Simulation summary

Zr5CN4 in Cmcm
functional: r2SCAN
atomic volume: 12.3 Å³/atom

BaZn(PO4)F in P21/c
functional: PBEsol
atomic volume: 14.8 Å³/atom

zinc beryllium selenide ZnBe3Se4 in #5
functional: r2SCAN+rVV10
atomic volume: 18.3 Å³/atom

Ga3Sb17 in Cm
functional: r2SCAN+rVV10
atomic volume: 29.9 Å³/atom

HfSc7Gd7BaO16 in #8
functional: r2SCAN
atomic volume: 17.9 Å³/atom

CuZnSeCl in Pmmn
functional: HSE06+D3
atomic volume: 20.3 Å³/atom

Sn7GeW8O33 in #1
functional: r2SCAN+U
atomic volume: 13.6 Å³/atom

Li2Te2O5 in P21/c
functional: r2SCAN
atomic volume: 14.2 Å³/atom
experimental value: volume = 13.79 Å³/atom (diffraction)

calcium titanium tin oxide CaTi4Sn3O12 in #59
functional: r2SCAN
atomic volume: 13.6 Å³/atom

Sn2Ga2In2ZnCdAs4P4 in #1, spin polarisation off
functional: r2SCAN+rVV10
atomic volume: 24.4 Å³/atom

lanthanum silver oxide La3AgO6 in #10
functional: HSEsol
atomic volume: 15.0 Å³/atom

titanium niobium telluride TiNbTe4 in #63
functional: r2SCAN+D4
atomic volume: 27.7 Å³/atom